| crystal | space group | case | theory | remark | result | experiment |
|---|---|---|---|---|---|---|
| GeH4 | Cmcm | - | r2SCAN+rVV10 | - | DOS within ~0.2 eV of E$_{F}$ 0.125 states/eV per atom; total energy with respect to the P212121 structure 238.6 meV/atom | - |
| triclinic CH$_{6}$N$_{3}$O$_{4}$Re | P$\bar{1}$ | under 4 GPa pressure | rVV10 | - | lowest photon energy hν with α ≥ 10 μm⁻¹ 3.938 eV; reflectivity R(λ = 589 nm) 13.66 %; RI at 589 nm 2.173; k (589 nm) 0.000; RI at 193 nm 1.972; k (193 nm) 1.081 | - |
| orthorhombic PdSi$_{3}$ | Pmmn | - | PET-OMat-S (machine-learned potential) | - | wavenumber of the lowest-lying optical phonon at the Brillouin zone centre (negative if imaginary) -64.47 1/cm | - |
| Ni5AlAs | P4/mmm | - | LDA | - | enthalpy of formation -0.41 eV atom⁻¹ | - |
| 2H-zinc selenide | - | initialized in the wurtzite phase | TASK | - | calculated smallest direct gap 2.950 eV | band gap 2.8 eV (wurtzite) |
| rhombohedral calcium nitride chloride (Ca$_{2}$NCl) | R$\bar{3}$m | - | GGA-PBEsol | - | wavenumber of the lowest-lying optical phonon at the Brillouin zone centre (negative if imaginary) 129.7 1/cm | - |
| tetragonal Cr$_{7}$Pb | I4/mmm | - | GGA-PBEsol | doubtful | magnetization M 0.24 μB per atom | - |
| Pb3HgTe4 | P4/mmm | at 2 GPa | r²SCAN | doubtful: the average over energy may be far from the value at the Fermi level itself, and can even change the other way | DOS within ~0.2 eV of E$_{F}$ 0.321 states/eV per atom | - |
| hexagonal LaGdNi$_{4}$Ga$_{2}$ | P$\bar{6}$m2 | under 12 GPa pressure | TM | - | DOS within ~0.2 eV of E$_{F}$ 0.541 states/eV per atom; spin polarization near E$_{F}$ 1.30 %; maximum local spin moment 6.789 Bohr magnetons | - |
| Fe2CoMn3 | P2/m | -1.5% biaxial strain in the (010) plane, other dimensions held | SCAN+rVV10 | - | DOS within ~0.4 eV of E$_{F}$ 1.056 states/eV per atom; maximum local spin moment 2.115 Bohr magnetons | - |
| monoclinic K$_{2}$Al$_{2}$S$_{3}$Te | C2 | in the Ag$_{2}$Al$_{2}$S$_{3}$Te lattice | GGA-PBEsol | - | harmonic mean of the directional hole effective masses 0.779 m_0 | - |
| GeC | R3m | on the lattice of SiC | GGA-PBEsol | - | average electron effective mass 0.45 m_0 | - |
| 1T-germanium disulfide | P$\bar{3}$m1 | - | HSE06+D3(BJ) | doubtful: it includes the strain energy of another functional's geometry | enthalpy of formation -0.39 eV atom⁻¹ | GeS2 (P21/c): formation enthalpy -125 kJ/mol (at 298 K, by fluorine bomb calorimetry) |
| orthorhombic Sr$_{4}$AgCu$_{3}$ | Pmm2 | uniaxial strain ε = +1% along [100] | GGA-PBEsol | - | DOS within ~0.2 eV of E$_{F}$ 0.551 states/eV per atom; E$_{strain}$ 0.180 meV/atom; stress along the uniaxial loading direction (positive for tension) 0.291 GPa | - |
| trigonal ZnBi$_{2}$ | P$\bar{3}$m1 | +5.4% shear deformation between [1$\bar{1}$00] and [0001] | OFR2 | - | average Fermi velocity 7.283 10⁵ m/s | - |
| BaBe2MgB2O6F2 | P-3 | - | GGA-PBEsol | - | harmonic mean of the directional hole effective masses 1.553 m_0 | - |
| h-gallium telluride | - | under 2 GPa pressure | TASK | - | calculated smallest direct gap 1.760 eV | GaTe (P63/mmc): smallest direct gap 1.45 eV (film, optical transmission) |
| rhombohedral Sn$_{3}$Mg$_{2}$SeTe$_{4}$ | R3m | - | GGA-PBEsol | - | average volume per atom 28.1 Å^3/atom | - |
| monoclinic NbMo | C2/m | - | LDA | doubtful: it includes the strain energy of another functional's geometry | enthalpy of formation -0.08 eV atom⁻¹ | - |
| Sc2GeAt2 | R-3m | -3% biaxial strain in the (0001) plane | r2SCAN+D3(BJ) | - | average volume per atom 28.4 Å^3/atom | - |
| trigonal Pd$_{2}$Au$_{2}$Sn | P3m1 | - | OFR2 | - | DOS within ~0.2 eV of E$_{F}$ 0.397 states/eV per atom | - |
| triclinic C$_{4}$H$_{12}$F$_{4}$O$_{2}$Se$_{2}$Sn$_{2}$ | P$\bar{1}$ | - | r2SCAN+D3(BJ) | - | cell length a 5.689 Å; lattice constant b 7.560 Å; c-axis lattice parameter 7.849 Å; ρ$_{calc}$ 3.058 g/cm³; mean distance to the closest neighbouring atom 1.408 Å; distance from fluorine to the closest atom in its first coordination shell 2.038 Å | - |
| tetragonal AlB$_{4}$N$_{5}$ | I$\bar{4}$m2 | -0.5% (100) biaxial strain | RS-DDH | - | calculated band-gap energy 5.30 eV | - |
| cubic barium aluminum niobate (Ba$_{2}$AlNbO$_{6}$) | Fm$\bar{3}$m | - | r²SCAN | doubtful | average electron effective mass 1.07 m_0 | - |